Formula, Space group, Case, Functional, Remark, Result, expt.
AgPb3, "I4/mmm, no. 139", "(100) biaxial strain, ε = +1.5%", PET-OMat-S (machine-learned potential), -, elastic strain energy -0.037 meV atom⁻¹; mean in-plane stress (negative in compression) -0.005 GPa, -
AuCuSn2, "Pmma, no. 51", -, PBE, -, atomic volume 22 A^3/atom, -
PbGe3, "P3m1, no. 156", -, SevenNet-l3i5 (machine-learned potential), -, Hill shear modulus 12.62 GPa; aggregate Young's modulus Y (VRH) 34.85 GPa; elastic stiffness coefficient c11 66.02 GPa; elastic stiffness coefficient c12 39.04 GPa; elastic stiffness coefficient c13 39.35 GPa; elastic stiffness coefficient c33 73.08 GPa, -
ZrTi, Pm-3m, at 10 GPa, PBEsol, -, atomic volume 18 A^3/atom, -
ordered Sn0.125Ge0.125Si0.75, "P-42m, no. 111", P = 0.5 GPa, PBE, -, lattice constant a 5.633 Å; c lattice constant 5.641 Å; volumetric mass density 3.339 g/cm3; mean nearest-neighbor separation 2.417 Å; d_min(Sn–first shell) 2.547 Å; maximum distance from Sn to its first-shell neighbors 2.547 Å, -
rutile-type tellurium(IV) oxide, -, -, SevenNet-0 (machine-learned potential), -, formation energy per atom -0.9 eV atom⁻¹, TeO2 (P41212): formation enthalpy = -1.115 eV per atom
MnFeCo2Ni4, "Pmm2, no. 25", under uniaxial strain of +0.5% in the [001] direction, PET-OMat-S (machine-learned potential), -, atomic volume 11 A^3/atom, -
MgZnO2, R-3m, +1% uniaxial strain along [11-20], rigid-ion Morse (force field), -, lowest optical phonon frequency at Γ (imaginary shown as negative) 119.4 cm⁻¹, -
ordered BaZr0.5Hf0.5O3, "P4/mmm, no. 123", same cell size and shape as Ba2ZrTiO6, PBEsol, -, theoretical band gap 3.4 eV, -
rutile titanium(IV) oxide, -, under uniaxial strain of -1.6% in the [001] direction, PBE, -, reciprocal of the direction-averaged inverse hole effective mass 5.830 m₀; elastic strain energy 3.296 meV atom⁻¹; uniaxial tensile stress (negative in compression) -6.224 GPa, "unstrained TiO2 (anatase, I41/amd): hole mass = 0.8 m_e (298 K)"
cubic lanthanum aluminium oxide, -, "(001) biaxial strain, ε = +2.4%", PBEsol, -, atomic volume 11 A^3/atom, unstrained LaAlO3 (Pm-3m): volume = 11.11 Å³/atom (diffraction)
ordered Hf0.75Ti0.25S2, "P2/m, no. 10", -, PBE+D3(BJ), -, bulk elastic modulus 42 GPa, -
ordered PtSe0.75S0.75Te0.5, -, two-dimensional crystal, HSEsol, doubtful, VBM depth below vacuum 5.3 eV, -
WMo2Si6, "C222, no. 21", "(010) biaxial strain, ε = +2%", PET-OMat-S (machine-learned potential), -, elastic strain energy 14.38 meV atom⁻¹; mean in-plane stress (negative in compression) 8.312 GPa, -
SnGe2O6, "C222, no. 21", -, RPBE, doubtful, reciprocal of the direction-averaged inverse hole effective mass 3.863 m₀, -
ZrSn3S8, "R-3m, no. 166", "(0001) biaxial strain, ε = +0.75%", PBE, -, lowest optical phonon frequency at Γ (imaginary shown as negative) -25.21 cm⁻¹, -
ordered Hf0.5Zr0.25Ti0.25O2, "I-4, no. 82", -, r2SCAN+D3(BJ), -, atomic volume 11 A^3/atom, -
Fe2Pt3Ni3, "P4mm, no. 99", "(001) biaxial strain, ε = +1%", PBEsol, -, (001) out-of-plane strain -1.306 %, -
alpha-quartz silicon(IV) oxide, -, "(0001) biaxial strain, ε = -0.5%", Vashishta (force field), -, lowest optical phonon frequency at Γ (imaginary shown as negative) 115.0 cm⁻¹, -
MoGeC2, "P3m1, no. 156", -, PBEsol, without LO-TO splitting, top zone-centre optical mode 709 cm⁻¹, -
TiHfSe2Te2, Pm, -, PBE+D3(BJ), -, atomic volume 25 A^3/atom, -
Pb5C2Ge2Sn, R3m, -, rSCAN, -, density of states within about 0.2 eV of the Fermi energy 0.377 states/eV per atom, -
PtCoPd, "P3m1, no. 156", -, PBE, -, density of states within about 0.2 eV of the Fermi energy 1.112 states/eV per atom; Fermi-surface average of v_F 3.668 10⁵ m/s; spin polarisation in the vicinity of the Fermi level -66.22 %; maximum site-projected spin moment 2.008 μB, -
Ge2Au2Te5, "P-3m1, no. 164", -, MACE-MPA-0 (machine-learned potential), doubtful: it includes the strain energy of another functional's geometry, formation energy per atom -0.1 eV atom⁻¹, -
Sc3InN4, R-3m, -, PBEsol, -, atomic volume 12 A^3/atom, -
Y4CoPt6Ga6, "Im-3m, no. 229", -, PBE, -, formation energy per atom -0.9 eV atom⁻¹, -
ordered W1.5Mo0.5Ru, "Amm2, no. 38", -, PBEsol, -, atomic volume 15 A^3/atom, -
ordered CdSe0.25Te0.75, "Cm, no. 8", "(100) biaxial strain, ε_∥ = +2.4%, ε_⊥ = 0", PBE, -, conduction-band effective mass 0.04 m₀, -
ordered AlP0.5As0.25Sb0.25, "Cm, no. 8", -, GW (G₀W₀@PBE), -, theoretical minimum direct band gap 1.569 eV, -
YGaN2, "P3m1, no. 156", "(0001) biaxial strain, ε = -1.2%", PBEsol, without LO-TO splitting, top zone-centre optical mode 641 cm⁻¹, -
In4TeSe2S, Cm, -, PBE, -, lattice constant a 11.74 Å; b-axis length 6.925 Å; c lattice constant 8.271 Å; volumetric mass density 5.389 g/cm3; mean nearest-neighbor separation 2.794 Å; conventional-cell β 134.6 °, -
ordered Sn0.5Si0.5O2, "P21, no. 4", "(010) biaxial strain, ε = +0.5%", HSE06@PBE, -, theoretical band gap 4.2 eV, -